Computed values

mercury indium sulfide (HgIn$_{2}$S$_{4}$) [Fd-3m]; BLYP; lattice constant a 11.291 Å; vs experiment: a = 10.812 Å
B2 IrLu [Pm-3m]; DFT-PBE; lattice constant a 3.364 Å; vs experiment: a = 3.33 Å (CsCl type)
β-potassium hexafluoroaluminate; rVV10; lattice constant a 13.305 Å; lattice constant c 8.618 Å
rock-salt cesium fluoride; SCAN; lattice constant a 5.986 Å; vs experiment: a = 6.02 Å (NaCl structure, 293 K)
alpha-germanium selenide [Pnma]; DFT-PBEsol; lattice constant a 10.684 Å; lattice constant b 3.845 Å; lattice constant c 4.298 Å; vs experiment: a = 10.818, b = 3.833, c = 4.388 Å (powder XRD, on the paper's own axes)
ottemannite tin sesquisulfide; DFT-HSE06; lattice constant a 9.245 Å; lattice constant b 3.745 Å; lattice constant c 14.613 Å; vs experiment: a = 8.878, b = 3.751, c = 14.02 Å (diffraction, on the paper's own axes)
NiYC$_{2}$ [Amm2]; B3LYP; lattice constant a 3.646 Å; lattice constant b 4.504 Å; lattice constant c 6.065 Å; vs experiment: a = 3.572, b = 4.507, c = 6.032 Å (single crystal, 320 K, single-crystal X-ray diffraction, on the paper's own axes)
full-Heusler MnRu$_{2}$Si; B3LYP; lattice constant a 5.957 Å; vs experiment: a = 5.887 Å (powder)
defect pyrochlore silver antimonate; r²SCAN+rVV10; lattice constant a 10.251 Å; vs experiment: a = 10.32 Å (pyrochlore type, X-ray powder diffraction)
Cu3Mg(OH)6Cl2 [P-3m1]; rev-vdW-DF2; lattice constant a 6.255 Å; lattice constant c 5.746 Å; vs experiment: a = 6.273, c = 5.747 Å (293 K, diffraction)
Zr3Al [Pm-3m]; r²SCAN+rVV10; lattice constant a 4.364 Å; vs experiment: a = 4.372 Å (Cu3Au type)
Sc5Sn3 [P63/mcm]; r²SCAN+D4; lattice constant a 8.400 Å; lattice constant c 6.069 Å; vs experiment: a = 8.35, c = 6.055 Å (diffraction)
anti-CdCl2-type diyttrium carbide; RPBE; lattice constant a 3.640 Å; lattice constant c 18.560 Å; vs experiment: a = 3.625, c = 17.964 Å (diffraction)
barium tetratitanate (BaTi$_{4}$O$_{9}$) [Pmmn]; DFT-r2SCAN; lattice constant a 3.786 Å; lattice constant b 14.571 Å; lattice constant c 6.323 Å; vs experiment: a = 3.797, b = 14.532, c = 6.294 Å (X-ray powder diffraction, on the paper's own axes)
Ag$_{8}$GeS$_{6}$ [Pna2$_{1}$]; DFT-PBEsol (remark: it relaxed far from the starting structure); lattice constant a 14.923 Å; lattice constant b 7.355 Å; lattice constant c 10.466 Å; vs experiment: a = 15.149, b = 7.476, c = 10.589 Å (diffraction, on the paper's own axes)
LiGaS2 [Pna21]; DFT-r2SCAN; lattice constant a 6.538 Å; lattice constant b 7.863 Å; lattice constant c 6.249 Å; vs experiment: a = 6.519, b = 7.872, c = 6.238 Å (diffraction, on the paper's own axes)